Formula	Symmetry	System	experiment	Theory	Result
AuAgBa$_{2}$As$_{2}$	P$\bar{6}$m2	-	-	SevenNet-0 (machine-learned potential)	shear modulus (Hill average) 18.97 GPa; Young's modulus (Hill average) 49.86 GPa; elastic constant C11 86.49 GPa; elastic constant C12 45.59 GPa; elastic constant C13 25.64 GPa; elastic constant C33 55.04 GPa
gadolinium oxide	R$\bar{3}$c	-	Gd2O3 (cubic, Ia-3): formation enthalpy = -1826.9 kJ/mol (298 K)	r²SCAN	energy of formation -3.7 eV per atom
O3-ScNaO$_{2}$	R$\bar{3}$m	-	volume = 11.77 Å³/atom (diffraction)	GGA-PBEsol	volume 12 Å³ per atom
ZnSrBaGe	R3m	-	-	GGA-PBEsol	elastic Debye temperature 184.5 K
Al$_{2}$Mo$_{3}$Ru$_{3}$	R32	-	-	rev-vdW-DF2	density of states within about 0.2 eV of the Fermi level 0.824 states/eV per atom
ordered AlP$_{0.6}$Sb$_{0.4}$	I$\bar{4}$m2	-	-	GGA-PBEsol	elastic constant C13 53.79 GPa; elastic constant C33 102.0 GPa; elastic constant C44 46.34 GPa; Poisson's ratio (Hill average) 0.278; Vickers hardness (empirical estimate) 5.581 GPa; longitudinal speed of sound in a polycrystal 6.031 km/s
4H-zinc sulfide	-	applied [1$\bar{1}$00]–[11$\bar{2}$0] shear of +2.25%	unstrained ZnS (4H, P63mc): band gap = 3.85 eV	B3PW91	calculated smallest direct gap 3.666 eV
Zn$_{6}$CdZr$_{2}$	P6/mmm	-	-	SG4	volume 17 Å³ per atom
InGaAl4P2Bi4	Cm	-	-	r²SCAN	density 5.753 g/cm³; mean distance to the nearest neighbour 2.515 Å; lattice constant a 7.497 Å; lattice constant b 12.95 Å; lattice constant c 7.494 Å; β of the conventional cell 109.2 °
PtSnSSe$_{3}$	P3m1	-	-	r2SCAN+D3(BJ)	lattice constant a 3.728 Å; lattice constant c 11.52 Å; density 6.983 g/cm³; mean distance to the nearest neighbour 2.568 Å
GaCdAsSe	R3m	-	-	mBEEF	energy of formation -0.5 eV per atom
PtCo$_{4}$Hf	F$\bar{4}$3m	-	-	SevenNet-l3i5 (machine-learned potential)	energy of formation -0.4 eV per atom